monoclinic ordered In<sub>0.75</sub>Al<sub>0.25</sub>P [Cm, monoclinic], -2.4% strain along [001], no Poisson relaxation
functional: HSE06@PBE
calculated band gap: 1.89 eV
measured: In0.75Al0.25P (alloy, P63mc): band gap 2.05 eV (nanostructure, 300 K, cathodoluminescence)

cubic FeMo [Pm-3m, cubic]
functional: revPBE
calculated band gap: 0.00 eV

tetragonal GaGeSbTe<sub>4</sub> [I-4m2, tetragonal]
functional: HSE06
calculated band gap: 0.00 eV

trigonal CaCd<sub>2</sub>As<sub>2</sub> [P-3m1, trigonal], ε<sub>biax</sub> = +3% in the (0001) plane, all other strains zero
functional: PBE+D3(BJ)
calculated band gap: 0.00 eV

Ga3InN4 [C2/m], on the lattice of Sc3InN4
functional: PBE
remark: doubtful: the gap is so narrow that the bands may be crossed or inverted
calculated band gap: 0.10 eV
measured: In0.25Ga0.75N (alloy, wurtzite, P63mc): band gap 2.71 eV (film, spectroscopic ellipsometry)

rutile HfO<sub>2</sub>
functional: HSE06
calculated band gap: 5.48 eV
measured: HfO2 (monoclinic, P21/c): band gap 5.7 eV

rhombohedral ordered Cs<sub>0.5</sub>Li<sub>0.5</sub>Ta<sub>0.5</sub>Nb<sub>0.5</sub>O<sub>3</sub> [R3m, rhombohedral]
functional: PBE
calculated band gap: 2.77 eV

TiHfO4 [Pnc2], on the lattice of SnHfO4
functional: HSEsol
calculated band gap: 4.42 eV
measured: TiHfO4 (orthorhombic, Pbcn): optical gap 3.42 eV (film, annealed, indirect allowed transition, XPS Hf:Ti 0.38:0.62, optical absorption)

monoclinic HfPtS<sub>4</sub> [P2/m, monoclinic]
functional: PBE0@PBE
calculated band gap: 1.85 eV

LaBiAl2O6 [P4/nbm]
functional: LDA
calculated band gap: 2.76 eV

stishovite (SiO<sub>2</sub>), +2.4% [001]/[100] shear strain
functional: PBE
calculated band gap: 5.00 eV
measured: unstrained SiO2 (P42/mnm): optical gap 8.75 eV (single crystal, 290 K, optical absorption threshold)

AgAl3 [P4/mmm], -2% biaxial strain in the (001) plane
functional: LDA
calculated band gap: 0.00 eV

rhombohedral Sb<sub>2</sub>Te<sub>3</sub> [R-3m, rhombohedral], under 2 GPa pressure
functional: rev-vdW-DF2
calculated band gap: 0.00 eV
measured: Sb2Te3 (rhombohedral, R-3m) at ambient pressure: band gap 0.3 eV

monoclinic Al<sub>2</sub>SiO<sub>5</sub> [C2/c, monoclinic]
functional: HSE06@PBE
calculated band gap: 7.42 eV
measured: Al2SiO5 (Pnma): band gap 9.1 eV (single crystal, XPS valence edge plus core-level electron energy loss onset)

WMoSe2Te2 [Pm], +5.4% shear strain between [100] and [010]
functional: PBE
calculated band gap: 0.00 eV

BaCaTi2O6 [Cm], on the lattice of BaSrTi2O6
functional: AM05
calculated band gap: 2.22 eV

orthorhombic Pt<sub>2</sub>AgZn [Pmmm, orthorhombic], biaxially strained by -2% in the (100) plane
functional: optB88-vdW
calculated band gap: 0.00 eV

trigonal PbCdSSe [P3m1, trigonal]
functional: PBE
calculated band gap: 0.90 eV

trigonal Hf<sub>2</sub>ZrSe<sub>6</sub> [P-3m1, trigonal], biaxially strained by -1.2% in the (0001) plane
functional: PBE+D3(BJ)
remark: doubtful: the gap is so narrow that the bands may be crossed or inverted
calculated band gap: 0.02 eV

orthorhombic W<sub>2</sub>TiMoSe<sub>8</sub> [Pmm2, orthorhombic], ε<sub>biax</sub> = +2% in the (010) plane, all other strains zero
functional: GFN1-xTB (tight binding)
remark: doubtful: it relaxed to a cell whose proportions differ from the given one's by over 8%
calculated band gap: 0.00 eV

monoclinic ordered Ta<sub>0.5</sub>Nb<sub>0.5</sub>SbO<sub>5</sub> [Pm, monoclinic], biaxially strained by -1.2% in the (001) plane
functional: TPSS
calculated band gap: 1.27 eV

Na3SrYSe4 [P-43m]
functional: PBE
calculated band gap: 2.39 eV

rhombohedral ordered WSe<sub>0.25</sub>S<sub>1.75</sub> [R3m, rhombohedral], biaxially strained by -1% in the (0001) plane
functional: HSE06@PBE
calculated band gap: 1.41 eV

tetragonal WGeSi [I4mm, tetragonal], under 12 GPa pressure
functional: PBEsol+SOC
calculated band gap: 0.00 eV

Hf<sub>3</sub>Se<sub>5</sub>Te, 2D slab
functional: HSE06@PBE
calculated band gap: 1.21 eV

tetragonal Li<sub>4</sub>SrS<sub>2</sub>Br<sub>2</sub> [P4/mmm, tetragonal]
functional: HSE06@PBE
calculated band gap: 3.83 eV

hexagonal close-packed Li, biaxially strained by +1.2% in the (11-20) plane
functional: optB88-vdW
calculated band gap: 0.00 eV
measured: unstrained Li (phase not stated): band gap 0 eV (a metal, no gap)

orthorhombic BaTiO<sub>3</sub> [Amm2, orthorhombic]
functional: HSE06
calculated band gap: 3.74 eV
measured: BaTiO3 (perovskite, P4mm): band gap 3.3 eV (approximate)

In8TeSSe6 [R3m], -1% biaxial strain in the (0001) plane
functional: HSE06@PBE
calculated band gap: 1.11 eV

1T-GeS2 [P-3m1]
functional: GW (G0W0@PBE)
calculated band gap: 1.28 eV
measured: GeS2 (phase not stated): band gap 3.4 eV

trigonal GaAl<sub>2</sub>N<sub>3</sub> [P3m1, trigonal], biaxially strained by +0.5% in the (0001) plane
functional: rSCAN
calculated band gap: 3.39 eV
measured: GaAl2N3 (alloy, P63mc): band gap 4.87 eV (film, optical transmittance and reflectance)

tetragonal Ba<sub>2</sub>NbSnO<sub>6</sub> [P4/mmm, tetragonal], biaxially strained by -0.8% in the (110) plane
functional: PBE
calculated band gap: 0.00 eV